DFT results

Compound & Space group & System & expt. & Functional & Remark & Result \\
\hline
Ba2FeGe2O7 & P-421m & - & - & HLE16 & - & highest spin magnetic moment among all atomic sites 3.607 μ_B \\
Sr5BiAs2 (strontium bismuth arsenide) & Fmmm & Zn-on-As substitution, 1 of 8 replaced & - & HSE06 hybrid DFT & - & substitution energy E_sub 3.45 eV \\
InGa4P2As3 & I-4m2 & neutral P on the Ga site (next to 4 As), periodic cell with 50 atoms & - & DD-r2SCANH & - & computed largest energy gap near the Fermi level 0.749 eV; computed HOMO-LUMO energy gap ΔE_HL 0.727 eV \\
Hf6PtSe2 (hafnium platinum selenide) & P-62m & (10-10) surface, t_film = 12.8 Å & - & r2SCAN+SOC & - & near-Fermi-level density of states (DOS, window half-width ≈ 0.2 eV) 0.705 states/eV per atom \\
Zr3TiN4 & I4/mmm & - & - & DFT (PBEsol) & - & near-Fermi-level density of states (DOS, window half-width ≈ 0.4 eV) 0.379 states/eV per atom \\
RbBr2Cl(010) surface & Cm & t_film = 7.7 Å & - & r2SCAN meta-GGA & - & CBM depth below vacuum 3.87 eV \\
GeAl2O4 & Ama2 & neutral O vacancy (site 3 of 3), periodic cell with 42 atoms & - & DFT (PBEsol) & - & computed largest energy gap near the Fermi level 2.883 eV; computed HOMO-LUMO energy gap ΔE_HL 2.883 eV \\
ZrSn2Se6 (zirconium tin selenide) & P-31c & - & - & rev-vdW-DF2 & - & near-Fermi-level density of states (DOS, window half-width ≈ 0.4 eV) 0.383 states/eV per atom \\
Sc-Pd-Ga compound Sc2Pd2Ga & Immm & (100) surface, t_film = 6.4 Å & - & HSE06 hybrid DFT & - & near-Fermi-level density of states (DOS, window half-width ≈ 0.2 eV) 0.551 states/eV per atom \\
Ti-Nb-Mo compound TiNbMo4 & Cmmm & - & - & PET-OMat-S (machine-learned potential) & - & atomic volume 16.2 Å³/atom \\
ZrTiSn & P4/nmm & (100) surface, 9.9 Å film & - & HSE12 & - & computed bandgap energy 0.00 eV \\
2H-SnS2 & - & W-on-Sn substitution, 1 of 9 replaced & - & LDA+SOC & - & net magnetic moment of the simulation cell (spin only) 0.000 μ_B; highest spin magnetic moment among all atomic sites 0.001 μ_B \\
La-Rh-Zn compound LaRh2Zn3 & P6/mmm & neutral Rh on the Zn site, periodic cell with 36 atoms & - & DFT (PBEsol) & - & near-Fermi-level density of states (DOS, window half-width ≈ 0.4 eV) 0.591 states/eV per atom \\
CsCuF3 (cesium copper fluoride) & I4/mcm & neutral Cu vacancy, pure-element reservoirs, 30-atom supercell & - & r2SCAN+SOC & doubtful: it includes the strain energy of another functional's geometry & formation energy E_f 2.03 eV \\
Ti-Pt-Pd-Ga compound Ti2PtPdGa2 & P-6m2 & Pb-on-Ga substitution (next to 3 Pd, 2 Pt and 6 Ti), 1 of 12 replaced & - & r2SCAN+SOC & doubtful: it includes the strain energy of another functional's geometry & substitution energy E_sub 1.53 eV \\
o-SiP2 & Pnma & 2D sheet, 2-layer stack & bulk SiP2 (orthorhombic layered, Pnma): smallest direct gap = 2.26 eV (polarisation-resolved reflectance contrast) & HISS & - & computed min. direct gap 2.409 eV; harmonic average of the effective mass of holes over crystal directions 2.284 m0 \\
Ga2GeO5 & Pnnm & Fe-on-Ge substitution, 1 of 4 replaced & - & HSE06 hybrid DFT & - & computed largest energy gap near the Fermi level 1.858 eV; computed HOMO-LUMO energy gap ΔE_HL 1.792 eV; net magnetic moment of the simulation cell (spin only) 4 μ_B; highest spin magnetic moment among all atomic sites 3.469 μ_B \\
CdZn2Te3 (cadmium zinc telluride) & P3m1 & Cl-on-Te substitution (site 1 of 6), 1 of 18 replaced & - & HSE06 hybrid DFT & - & computed largest energy gap near the Fermi level 1.207 eV; computed HOMO-LUMO energy gap ΔE_HL 0.000 eV \\
Hg3SSe2 & Cmc21 & - & - & Stillinger-Weber (force field) & - & atomic volume 27.1 Å³/atom \\
2H-WS2 & - & Si-on-S substitution, 1 of 16 replaced & - & BEEF-vdW & - & substitution energy E_sub 3.72 eV \\
Y-Pt-Al compound Y2Pt6Al & C2/m & - & - & optB88-vdW & doubtful: it includes the strain energy of another functional's geometry & formation energy per atom -1.11 eV per atom \\
CrCo3 & Pm-3m & (111) surface, 4.0 Å film & - & r2SCAN meta-GGA & doubtful: it includes the strain energy of another functional's geometry & surface energy σ 1.88 J/m² \\
Mg-Au-Al compound MgAu5Al & P4/mmm & Cu-on-Au substitution (12-fold site), 1 of 20 replaced & - & AM05 & - & near-Fermi-level density of states (DOS, window half-width ≈ 0.4 eV) 0.297 states/eV per atom \\
Yb-Cd-Sn compound YbCdSn & P-62m & - & band gap = 0 eV (a metal, no gap) & DFT (PBEsol) & - & computed bandgap energy 0.00 eV \\